First-principles data

| compound | symmetry | case | theory | remark | result | experiment |
|---|---|---|---|---|---|---|
| SiGe7 | Amm2 | -1% uniaxial strain along [010] | HSE | - | theoretical band-gap energy 0.54 eV | - |
| SiGe | P-3m1 | - | GGA-PBEsol | doubtful: the gap is so narrow that the bands may be crossed or inverted | theoretical band-gap energy 0.06 eV | Si0.5Ge0.5 (alloy, amorphous): optical gap 1.45 eV (film, hydrogenated a-Si,Ge:H, about 50 at.% Ge, glow discharge, Tauc plot) |
| CuGe2Sn3O6 | No. 99 | - | LDA | - | cell volume per atom 14.8 A^3/atom | - |
| Ti | P6/mmm | - | spline MEAM (force field) | - | cell volume per atom 17.2 A^3/atom | Ti (P63/mmc): volume 17.66 Å³/atom (diffraction) |